Computed values

Within PET-OMat-S (machine-learned potential), tungsten monophosphide in P$\bar{6}$m2, No. 187 ((0001) in-plane biaxial strain of -1.5%) is found to have a total energy per atom referenced to zero strain of 8.331 meV per atom and an avg. in-plane stress (+ = tension) of -5.974 GPa. LaBiAl$_{2}$O$_{6}$ (lanthanum bismuth aluminum oxide) in I$\bar{4}$2m, No. 121 was studied in DFT-PBEsol, where its mass density equals 7.700 g/cm3, its average nearest-neighbor distance ⟨d$_{NN}$⟩ equals 2.016 Å, its a-axis lattice constant equals 5.312 Å, its cell parameter along the c axis equals 7.611 Å and its mean Bi-site bond distance (CN = 8) equals 2.554 Å. Within GFN1-xTB (tight binding), ordered WS$_{1.75}$Se$_{0.25}$ in Pm, No. 6 ((001) in-plane biaxial strain of -0.8%) is found to have a total energy per atom referenced to zero strain of 1.626 meV per atom and an avg. in-plane stress (+ = tension) of -1.928 GPa. Measurements on MnTe (NiAs type, P63/mmc) find an ordered moment of 5 μB (for Mn). manganese monotelluride in Fm$\bar{3}$m, No. 225 was studied in DFT-PBEsol (remark: not the ground state), where its N(E) within ~0.2 eV of E$_{F}$ equals 0.729 states/eV per atom, its average v$_{F}$ equals 5.219 10⁵ m/s, its electron spin polarization in an energy window around E$_{F}$ equals -36.70 % and its largest local magnetic moment (spin contribution) equals 3.935 μ_B. ordered ZnS$_{0.5}$Se$_{0.5}$ in P$\bar{4}$m2, No. 115 ((001) in-plane biaxial strain of -1.6%) was studied in HSE06@PBE, where its theoretical band gap equals 2.74 eV. Within HSE06@PBE, ordered Ga$_{0.5}$Al$_{0.5}$As$_{0.5}$Sb$_{0.5}$ in P3m1, No. 156 ((0001) in-plane biaxial strain of -2%) is found to have a theoretical band gap of 0.94 eV. When In (I4/mmm) is measured, the volume is 26.14 Å³/atom (diffraction). Within r2SCAN+D3(BJ), In in Pm-3m is found to have an atomic volume of 27.2 Å^3/atom. Within AM05, wurtzite gallium(III) antimonide is found to have an atomic volume of 29.2 Å^3/atom. Within DFT-r2SCAN, intermetallic Y$_{3}$Ag$_{2}$AuMg$_{3}$ in Amm2, No. 38 is found to have a N(E) within ~0.2 eV of E$_{F}$ of 0.883 states/eV per atom. MnCoNi6 in P4/mmm (+1.6% biaxial strain in the (001) plane) was studied in DFT-PBEsol, where its strain perpendicular to the (001) plane equals -1.830 %. ZrTiCl8 in P2 (+1.5% biaxial strain in the (001) plane) was studied in DFT-HSE06, where its theoretical minimum direct energy gap equals 3.774 eV. Within LAK, Ba2RuSnO6 in P4/mmm is found to have a N(E) within ~0.2 eV of E$_{F}$ of 0.218 states/eV per atom, an electron spin polarization in an energy window around E$_{F}$ of -80.77 % and a largest local magnetic moment (spin contribution) of 1.520 μ_B. Within PET-OMat-S (machine-learned potential), Mg$_{2}$TiGeO$_{6}$ in R3, No. 146 is found to have a shear modulus (VRH average) of 81.90 GPa, an E$_{VRH}$ of 210.2 GPa, a c$_{11}$ of 310.8 GPa, a c$_{12}$ of 130.0 GPa, a c$_{13}$ of 85.97 GPa and a c$_{33}$ of 247.4 GPa. Within DFT-PBEsol, In3AlGa2N6 in P31m (+3% uniaxial strain along [0001], other dimensions held) is found to have an electron band mass of 0.06 mₑ. Within DFT (LDA), ordered PtSSe$_{0.5}$Te$_{0.5}$ in Cm, No. 8 is found to have a N(E) within ~0.2 eV of E$_{F}$ of 0.236 states/eV per atom. AlBP2 in R3m was studied in GLLB-SC, where its theoretical band gap equals 1.02 eV. anti-Ruddlesden–Popper Ca$_{4}$Bi$_{2}$O was studied in DFT (LDA), where its theoretical minimum direct energy gap equals 1.043 eV. 2H-copper indium oxide in P6$_{3}$/mmc, No. 194 was studied in r2SCANh, where its theoretical minimum direct energy gap equals 2.182 eV. SbPO$_{5}$ in C2/c, No. 15 ([010], [100] shear strain component = +2.4%) was studied in DFT (LDA), where its total energy per atom referenced to zero strain equals 1.033 meV per atom and its tangential stress equals 1.108 GPa. WMoS4 in P-6m2 (-1% biaxial strain in the (0001) plane) was studied in DFT (LDA), where its lowest optical-branch frequency at the BZ center (negative for an imaginary mode) equals 35.21 cm^-1. Within MACE-MPA-0 (machine-learned potential), PtPd$_{2}$NiSi$_{4}$ (platinum palladium nickel silicide) in Pm, No. 6 is found to have an atomic volume of 14.2 Å^3/atom. Within DFT-PBE, ordered Sn$_{0.5}$Ge$_{0.25}$Si$_{0.25}$ in Pmm2, No. 25 (remark: doubtful) is found to have a N(E) within ~0.2 eV of E$_{F}$ of 0.073 states/eV per atom. Within DFT (LDA), ordered CoNiGe$_{0.5}$Si$_{1.5}$ in Pm, No. 6 (using the Pt$_{2}$Ni$_{2}$GeSi$_{3}$ cell parameters) is found to have a theoretical band gap of 0.00 eV. trinickel phosphide in Pm$\bar{3}$m, No. 221 was studied in PET-OMat-S (machine-learned potential) (remark: without LO-TO splitting), where its highest optical phonon frequency at Γ equals 308 cm^-1. Experiment gives YAlO3 (perovskite, Pnma) a density of 5.37 g/cm³ (single crystal). Within DFT-PBEsol, cubic perovskite yttrium monoaluminate is found to have an a-axis lattice constant of 3.679 Å, a mass density of 5.465 g/cm3, an average nearest-neighbor distance ⟨d$_{NN}$⟩ of 1.992 Å and a shortest Al nearest-neighbor distance of 1.839 Å. Cr2HfTiN4 in P2/m was studied in TPSS (remark: doubtful), where its N(E) within ~0.2 eV of E$_{F}$ equals 0.244 states/eV per atom, its electron spin polarization in an energy window around E$_{F}$ equals -78.31 % and its largest local magnetic moment (spin contribution) equals 2.336 μ_B. Within DFT-PBEsol, NiV2O6 in P-1 (+2% uniaxial strain along [001], other dimensions held) is found to have a magnetic moment per atom of 0.22 μB/atom. ordered In$_{0.25}$Ga$_{0.75}$Se$_{0.625}$S$_{0.375}$ in P3m1, No. 156 was studied in DFT (LDA) (remark: doubtful: it includes the strain energy of another functional's geometry), where its E$_{form}$ equals -0.57 eV/atom. VSn3S8 in P2/m (-1.5% uniaxial strain along [100]) was studied in PBE+D3(BJ), where its atomic volume equals 21.0 Å^3/atom. Experiment gives Ni0.5Pt0.5 (alloy, Fm-3m) a saturation moment per atom of 0.22 μB (average moment per atom). Within LAK, NiPt in R-3m is found to have a magnetic moment per atom of 0.65 μB/atom. Within DFT-PBEsol, CaB$_{2}$SnO$_{6}$ in R$\bar{3}$, No. 148 (3 GPa) (remark: without LO-TO splitting) is found to have a highest optical phonon frequency at Γ of 1237 cm^-1. Within DFT-PBE, intermetallic Ba$_{3}$FeHg$_{10}$ in Pmm2, No. 25 is found to have an E$_{form}$ of -0.29 eV/atom.